DFT results

Task: estimate the PET-OMat-S (machine-learned potential) result for Ta2CrN3 [No. 174].
Answer: volume 10.7 Å³ per atom

Q: What does rigid-ion Morse (force field) give for Sr2ZrTiO6 [I4/m] (+1.5% biaxial strain in the (001) plane)?
A: The volume is 13.3 Å³ per atom.

Q: What does MACE-MPA-0 (machine-learned potential) give for ordered Sn0.2Si0.8C [No. 44]?
A: The volume is 11.6 Å³ per atom.

Q: What does EAM (force field) give for ZrTa [P-3m1] (remark: doubtful: it relaxed to a cell whose proportions differ from the given one's by over 8%)?
A: The volume is 20.6 Å³ per atom.

Q: What does PET-OMat-S (machine-learned potential) give for Mg4As2S [P-6m2] (P-6m2 order with 50% unlike pairs)?
A: The volume is 27.4 Å³ per atom.

In the lab, Ni (Fm-3m) shows a volume of 10.94 Å³/atom (293 K, diffraction).
Task: estimate the PBEsol result for nickel (Ni) (spins ferromagnetic).
Answer: volume 10.4 Å³ per atom

Q: What does WC give for NaAuO [No. 123]?
A: The volume is 15.3 Å³ per atom.

Task: estimate the MACE-MPA-0+D3(BJ) (machine-learned potential) result for ordered AlSe0.5S0.5 [No. 160].
Answer: volume 23.4 Å³ per atom